Computed values

[vdW-DF3-opt1] Ag3NbS2TeSe in Cm, -2% (001) biaxial strain: volume per atom = 26.8 A^3/atom
[r²SCAN] Ni3Zn in Pm-3m: volume per atom = 11.0 A^3/atom
[PBEsol] WRu2Zn in Fm-3m: volume per atom = 13.9 A^3/atom
[PBEsol] Sn3Ge3Pb2 in R3m: volume per atom = 31.7 A^3/atom
[TM] K2PdO2 in Immm: volume per atom = 16.0 A^3/atom
[r²SCAN] Co2Zn2Ge in P-3m1, uniaxial strain ∥ [11-20]: -2.4%: volume per atom = 13.2 A^3/atom
[PBEsol] MgCd2Hg2Se5 in I-4m2, -3.6% uniaxial strain along [110]: volume per atom = 27.8 A^3/atom
[r²SCAN] Pt in I4/mmm: volume per atom = 15.5 A^3/atom; vs lab value: Pt (Fm-3m): volume = 15.09 Å³/atom (diffraction)
[PBEsol] BaCaSe2 in P63/mmc: volume per atom = 29.7 A^3/atom
[SOGGA] MgBe2ZnS4 in P-42m, +2% (001) biaxial strain: volume per atom = 17.5 A^3/atom
[r²SCAN] Sc7InN8 in I4/mmm: volume per atom = 11.5 A^3/atom
[r²SCAN] Ga3Al2P4Bi in R3m: volume per atom = 22.4 A^3/atom